DFT results

- PtMn₂B₂ (space group Cmmm): DFT-PBEsol (remark: doubtful: it relaxed to a cell whose proportions differ from the given one's by over 8%; without LO-TO splitting) highest phonon wavenumber at q = 0 (without LO–TO splitting) 759 1/cm
- SnPdF₆ (space group R3̄), +0.75% isotropic strain within the (0001) plane: PET-MAD-S 1.6 (machine-learned potential) (remark: without LO-TO splitting) highest phonon wavenumber at q = 0 (without LO–TO splitting) 528 1/cm
- SnZn₂La₃ (space group P4/mmm): DFT-PBEsol (remark: without LO-TO splitting) highest phonon wavenumber at q = 0 (without LO–TO splitting) 135 1/cm
- ordered K₀.₂Na₀.₈Br (space group R3̄m): PET-MAD-S 1.6 (machine-learned potential) (remark: without LO-TO splitting) highest phonon wavenumber at q = 0 (without LO–TO splitting) 206 1/cm
- MoSiGe (space group P3₂12): PET-OMat-S (machine-learned potential) (remark: without LO-TO splitting) highest phonon wavenumber at q = 0 (without LO–TO splitting) 348 1/cm
- layered perovskite VSr₂O₄, +2.4% isotropic strain within the (100) plane: MACE-MPA-0 (machine-learned potential) (remark: without LO-TO splitting) highest phonon wavenumber at q = 0 (without LO–TO splitting) 485 1/cm [observed: unstrained VSr2O4 (I4/mmm): highest zone-centre phonon = 605 cm⁻¹ (polycrystal, 280 K, Lorentz fit to infrared reflectivity)]
- Ag₃Pd₂ (space group C2/m): DFT-PBEsol (remark: without LO-TO splitting) highest phonon wavenumber at q = 0 (without LO–TO splitting) 184 1/cm
- AlGa₃NAs₃ (space group Pmm2): PET-OMat-S (machine-learned potential) (remark: without LO-TO splitting) highest phonon wavenumber at q = 0 (without LO–TO splitting) 431 1/cm
- W₅TaTi₂ (space group C2/m), +1.5% isotropic strain within the (001) plane: PET-OMAD-S (machine-learned potential) (remark: without LO-TO splitting) highest phonon wavenumber at q = 0 (without LO–TO splitting) 290 1/cm
- HgBeGeS₄ (space group I4̄), lattice fixed to that of BeHgGeSe₄: HISS (remark: without LO-TO splitting) highest phonon wavenumber at q = 0 (without LO–TO splitting) 462 1/cm
- ZnSrLiF₆ (space group P312), +1.5% isotropic strain within the (0001) plane: HISS (remark: without LO-TO splitting) highest phonon wavenumber at q = 0 (without LO–TO splitting) 442 1/cm
- Be2Hg2ZnS5 (space group I-4m2), -3.6% uniaxial strain along [110]: DFT (r2SCAN) (remark: without LO-TO splitting) highest phonon wavenumber at q = 0 (without LO–TO splitting) 580 1/cm
- BiCdS₂I (space group C2/m): hybrid DFT (HSE06) (remark: without LO-TO splitting) highest phonon wavenumber at q = 0 (without LO–TO splitting) 311 1/cm
- Tl₂LaCsI₆ (space group R3): DFT-PBEsol (remark: without LO-TO splitting) highest phonon wavenumber at q = 0 (without LO–TO splitting) 129 1/cm
- ordered In₀.₂₅Al₀.₇₅P₀.₇₅Sb₀.₂₅ (space group P3m1): DFT (LDA) (remark: without LO-TO splitting) highest phonon wavenumber at q = 0 (without LO–TO splitting) 450 1/cm
- Cr3MnIn2 (space group P4mm): MACE-MPA-0 (machine-learned potential) (remark: without LO-TO splitting) highest phonon wavenumber at q = 0 (without LO–TO splitting) 225 1/cm
- Al₄GdY (space group F4̄3m): PET-OMat-S (machine-learned potential) (remark: without LO-TO splitting) highest phonon wavenumber at q = 0 (without LO–TO splitting) 380 1/cm
- CuCNSe (space group R3m): PET-OMat-S+D3(BJ) (machine-learned potential) (remark: without LO-TO splitting) highest phonon wavenumber at q = 0 (without LO–TO splitting) 2184 1/cm
- Pb₄MgSe₅ (space group R3m): DFT (r2SCAN) (remark: without LO-TO splitting) highest phonon wavenumber at q = 0 (without LO–TO splitting) 296 1/cm
- TaTi3S4Se4 (space group P3m1), on the lattice of TaMo3S4Se4: r2SCAN+D3(BJ) (remark: without LO-TO splitting) highest phonon wavenumber at q = 0 (without LO–TO splitting) 421 1/cm
- ordered TaSi₁.₅Ge₀.₅C₂ (space group R3m), at 6 gigapascals: DFT-PBEsol (remark: without LO-TO splitting) highest phonon wavenumber at q = 0 (without LO–TO splitting) 895 1/cm
- YInTe₂ (space group R3m), lattice fixed to that of InBiTe₂: DFT (r2SCAN) (remark: without LO-TO splitting) highest phonon wavenumber at q = 0 (without LO–TO splitting) 169 1/cm
- ordered Ba₀.₅Sr₀.₅NbO₃ (space group Fm3̄m), at 2.5 gigapascals: DFT-PBEsol (remark: without LO-TO splitting) highest phonon wavenumber at q = 0 (without LO–TO splitting) 756 1/cm
- Zn₂Ti₃Ge (space group P4/mmm): DFT-PBEsol (remark: without LO-TO splitting) highest phonon wavenumber at q = 0 (without LO–TO splitting) 265 1/cm